DFT results

Calculations on a neutral Rh vacancy (next to 8 Rh and 4 Ti) in TiRh5Zn2 (I4/mmm) (32-atom cell, from the pure elements) with r2SCAN+SOC (remark: doubtful: it includes the strain energy of another functional's geometry) yield a formation enthalpy of 2.8 eV. Calculations on a freestanding sheet of ZrBrCl (R3m, no. 160) (1 layer thick) with rVV10 yield a cleavage energy of 0.3 J m⁻². Calculations on the O_B defect in AlB2-type ytterbium diboride (1-in-36 replacement) with DFT-PBEsol yield a density of states within about 0.4 eV of the Fermi energy of 2.937 states/eV per atom. Calculations on the Cd_Fe defect in LiFeSn2O6 (lithium iron tin oxide) (C2/c, no. 15) (1-in-4 replacement) with HLE16 (remark: not the ground state) yield a total spin moment per cell of 15.99 Bohr magnetons and a largest atomic spin magnetic moment of 3.960 Bohr magnetons. Calculations on the Ag_Ti defect in ZrGa2-type TiAl2 (8.33% Ag-doped) with r2SCAN+D3(BJ)-ATM yield a density of states within about 0.4 eV of the Fermi energy of 0.446 states/eV per atom. With DFT-r2SCAN, we obtain for ferric arsenate (P-1, no. 2) a largest atomic spin magnetic moment of 3.944 Bohr magnetons. As measured, FeAsO4 (P21/c) has an ordered moment of 4.01 μB (for Fe, 4.2 K, time-of-flight neutron powder diffraction). Calculations on the (110) surface of CaMgLaAg (P4mm) (5.3 Å film) with mBEEF (remark: doubtful: it includes the strain energy of another functional's geometry) yield a specific surface energy of 0.7 J m⁻². Calculations on the (110) surface of CaGaI3 (C2/m) (19.4 Å film) with DFT-r2SCAN yield a CBM depth below vacuum of 2.7 eV. Calculations on dimolybdenum carbide(001) surface (Pnnm, no. 58) (10.5 Å slab) with r2SCAN+D3(BJ)-ATM yield a specific surface energy of 3.5 J m⁻². Calculations on intermetallic IrCo2Pt(100) surface (P4/nmm, no. 129) (5.6 Å slab) with DFT-PBEsol yield an average nearest-neighbor distance of 2.474 Å, a film thickness (nucleus to nucleus) of 3.817 Å and a minimum interatomic distance of 2.368 Å. With SOGGA, we obtain for S substituting for N (next to 3 Nb, 1 Ta and 2 Zr) in Zr4TaNb3N8 (Amm2) (1 in 16) a density of states within about 0.4 eV of the Fermi energy of 0.402 states/eV per atom. Calculations on a freestanding sheet of gold monoiodide (C2/m, no. 12) (1 layer thick) with rVV10 yield an average nearest-neighbor distance of 2.687 Å, a separation of the outermost nuclei along the surface normal of 4.477 Å, a length of lattice vector a of 5.946 Å and a unit cell dimension b of 6.296 Å. Calculations on the (100) surface of MoCoP (molybdenum cobalt phosphide) (Pnma, no. 62) (5.7 Å slab) with DFT-PBEsol yield a vacuum work function of 5.0 eV. Calculations on the (010) surface of K2CaSn2S4 (C2/m) (8.1 Å film) with DFT-HSE06 yield an average nearest-neighbor distance of 2.624 Å, a film thickness (nucleus to nucleus) of 6.098 Å and a minimum interatomic distance of 2.372 Å. With DFT (LDA), we obtain for the (001) surface of MnAl2Ge (manganese aluminum germanide) (Cmcm, no. 63) (3.9 Å slab) a magnetization M of 0.1 μB/atom. With DFT-PBEsol, we obtain for ordered Hf0.5Zr0.5As0.5P0.5(11-20) surface (P-3m1, no. 164) (5.5 Å slab) a density of states within about 0.2 eV of the Fermi energy of 0.420 states/eV per atom.